Computed values

## tetragonal ditantalum silicide (space group I4/mcm, tetragonal)
GGA-PBEsol results
electron-phonon resistivity at 300 K: 37 uOhm cm
expt.: resistivity 124 μΩ cm (C16)

## trigonal AuCuPd2 (space group P3m1, trigonal), fixed Pd2CuIn cell
GGA-PBEsol results
remark: doubtful
average DOS within approximately ±0.2 eV of the Fermi level: 0.804 states/eV per atom

## monoclinic ordered TaAs0.25P0.75 (space group C2, monoclinic)
GGA-PBEsol results
calculated band gap E_g: 0.0 eV

## zinc-blende GaAs (space group F-43m), -3% biaxial strain in the (111) plane
PBEsol on HSE06 bands with spin–orbit coupling results
electron mobility averaged over all directions at 300 K: 2438 cm2/V·s
average in-plane electron mobility at 300 K (strain plane): 2216 cm2/V·s
μ_e,⊥(300 K) along the strain-plane normal: 2884 cm2/V·s
direction-averaged hole drift mobility at 300 K: 975.0 cm2/V·s
⟨μ_h⟩ in the strained plane (300 K): 1315 cm2/V·s
out-of-plane hole mobility at 300 K (normal to the strain plane): 295.6 cm2/V·s
expt.: unstrained GaAs (F-43m): hole mobility 400 cm²/(V s) (bulk); unstrained GaAs (ZnS type, F-43m): electron mobility 8500 cm²/(V s)

## wurtzite cadmium selenide, -1% isotropic strain within the (0001) plane
PET-OMat-S (machine-learned potential) results
mean atomic volume: 30 Å³/atom
expt.: unstrained CdSe (P63mc): volume 28.05 Å³/atom (diffraction)

## tetragonal ordered Sc0.5Al0.5N (space group P-4m2, tetragonal)
GW (G₀W₀@PBE) results
calculated band gap E_g: 3.2 eV

## O3-NaCoO2 (space group R-3m)
GGA-PBEsol results
bulk elastic modulus: 153 GPa

## zinc-blende gallium phosphide (space group F-43m, cubic)
PBEsol on HSE06 bands with spin–orbit coupling results
electron mobility averaged over all directions at 300 K: 278.6 cm2/V·s
average in-plane electron mobility at 300 K (strain plane): 278.6 cm2/V·s
μ_e,⊥(300 K) along the strain-plane normal: 278.6 cm2/V·s
direction-averaged hole drift mobility at 300 K: 239.6 cm2/V·s
⟨μ_h⟩ in the strained plane (300 K): 239.6 cm2/V·s
out-of-plane hole mobility at 300 K (normal to the strain plane): 239.6 cm2/V·s
expt.: electron mobility 200 cm²/(V s) (zincblende, 300 K), hole mobility 150 cm²/(V s) (zincblende, 300 K)

## cubic strontium fluoride (space group Fm-3m, cubic), -1.2% isotropic strain within the (001) plane
PET-OMat-S (machine-learned potential) results
mean atomic volume: 17 Å³/atom
expt.: unstrained SrF2 (Fm-3m): volume 16.26 Å³/atom (diffraction)

## trigonal magnesium germanium nitride (space group P3m1, trigonal), +3% isotropic strain within the (0001) plane
GGA-PBEsol results
lattice strain perpendicular to the (0001) planes: -1.493 %

## Ru2CuAl (space group Fm-3m)
GGA-PBEsol results
Poisson's ratio from the Hill-averaged bulk and shear moduli: 0.308
longitudinal sound speed in the polycrystalline material: 6.211 km s⁻¹
shear sound speed (polycrystalline): 3.273 km s⁻¹
Debye temperature from elastic constants: 465.1 K

## NaAg2 (space group Fd-3m)
r²SCAN results
remark: doubtful: it includes the strain energy of another functional's geometry
ΔH_f: -0.1 eV/atom

## L12 hafnium trialuminide (space group Pm-3m, cubic)
PET-OMAD-S (machine-learned potential) results
bulk elastic modulus: 106 GPa

## normal spinel magnesium aluminate, [001] axis strained uniaxially by -3%
GGA-PBEsol results
density ρ: 3.577 g/cc
average nearest-neighbor distance ⟨d_NN⟩: 1.905 Å
minimum distance from O to its nearest neighbors: 1.899 Å
maximum first-shell bond length around oxygen: 1.940 Å
mean transverse strain ε_trans: 1.135 %
expt.: unstrained MgAl2O4 (spinel, Fd-3m): density 3.6 g/cm³ (296 K)

## trigonal AlInScN3 (space group P3m1, trigonal), [0001] axis strained uniaxially by +1%
LDA results
mean atomic volume: 11 Å³/atom

## AgAlS2 (space group P3m1), +0.75% uniaxial strain along [0001]
GGA-PBEsol results
elastic stiffness constant C33: 193.3 GPa
elastic stiffness constant C44: 25.00 GPa
strain energy: 0.487 meV atom⁻¹
uniaxial stress (tension positive): 1.202 GPa
Poisson's ratio from the Hill-averaged bulk and shear moduli: 0.314
longitudinal sound speed in the polycrystalline material: 5.412 km s⁻¹

## CuAu-ordered GaP0.5As0.5
GGA-PBEsol results
bulk elastic modulus: 77 GPa

## gamma-magnesium orthosilicate
PBE+D3 results
average electron effective mass: 0.39 m_0

## cubic ordered CdTe0.25S0.75 (space group P-43m, cubic)
r²SCAN results
calculated band gap E_g: 1.2 eV

## TaNbAg2 (space group P4/mmm)
GGA-PBEsol results
calculated band gap E_g: 0.0 eV

## rhombohedral potassium azide (space group R-3m, rhombohedral)
HSE06@PBE results
calculated minimum direct energy gap: 5.677 eV

## tetragonal AlBN2 (space group P-4m2, tetragonal)
HSE06@PBE results
calculated minimum direct energy gap: 4.445 eV

## tetragonal titanium diantimonide (space group I4/mcm, tetragonal)
GGA-PBE results
remark: doubtful: it includes the strain energy of another functional's geometry
ΔH_f: -0.3 eV/atom

## hexagonal CuRu3 (space group P-6m2, hexagonal)
GGA-PBEsol results
lattice constant a: 2.673 Å
unit cell dimension c: 8.431 Å
density ρ: 11.67 g/cc
average nearest-neighbor distance ⟨d_NN⟩: 2.598 Å